compound; space group; case; theory; average volume per atom [Å³ per atom]; lab value
ordered Zr₀.₂₅Ti₀.₇₅O₂; P2/m; +3% biaxial strain in the (100) plane; DFT-PBE; 11.5; -
chalcopyrite magnesium silicon nitride; -; -; SevenNet-0 (machine-learned potential); 10.8; -
paraelectric lithium metaniobate; -; -1% biaxial strain in the (11-20) plane; DFT-PBE; 10.7; unstrained LiNbO3 (R-3c): volume 10.29 Å³/atom (diffraction)
Ca₂Pb₃Sn₃; P-4m2; -; PET-OMAD-S (machine-learned potential); 27.3; -
NiGa2S4; C2/m; +1% uniaxial strain along [010]; rev-vdW-DF2; 19.5; -
ordered Zr₀.₅Ti₀.₅H₂; C2/m; -2% biaxial strain in the (001) plane; DFT-PBE; 8.2; -
Cd2ZnS2Se; P3m1; -; Stillinger-Weber (force field); 24.0; -
Sr₃TiRuO₇; I4mm; -1.5% biaxial strain in the (110) plane; SevenNet-l3i5 (machine-learned potential); 13.1; -
ordered Nb₀.₅Ta₀.₅Si₀.₅Ge₀.₅; Pmmm; -; PET-MAD-S 1.6 (machine-learned potential); 16.4; -
Ta₂Mo₃Co₃; Amm2; at 6 GPa; DFT-PBEsol; 13.8; -
α-trilithium nitride; -; +2% biaxial strain in the (0001) plane; DFT-PBE; 11.5; unstrained Li3N (P6/mmm): volume 11.36 Å³/atom (diffraction)
AgScF₄; R-3m; -; DFT (LDA); 12.2; -